crystal; symmetry; case; experiment; functional; remark; result
Mg3PBr3; Pm-3m; -; -; LDA; -; CBM effective mass 0.27 m_e
HfTiHg; P4/nmm; -; -; optB88-vdW; -; mean atomic volume 20.2 Å³/atom
In4AlAs4Sb; R3m; strained +0.75% in shear between [1-100] and [11-20]; -; r2SCAN; -; calculated lowest direct bandgap 0.187 eV
Ag2Cu2Sn; I4mm; -; -; MACE-MPA-0 (machine-learned potential); without LO-TO splitting; ω_max(Γ) 161 cm⁻¹
L12 MnNi3; -; +2% [110] uniaxial strain; unstrained MnNi3 (Cu3Au(L1_2) type, ordered, Pm-3m): saturation moment per atom 1.1 μB (extrapolated to 0 K, highest reported value); rVV10+SOC; -; magnetization M 1.19 μB per atom
LaCN2Cl; P21/m; -; -; PBEsol; -; static relative permittivity 14.0
B2 VRu; Pm-3m; -; volume 13.37 Å³/atom (diffraction); revTPSS; -; mean atomic volume 13.2 Å³/atom
ZnSeF; C2; -; -; r2SCAN; -; calculated E_gap 1.79 eV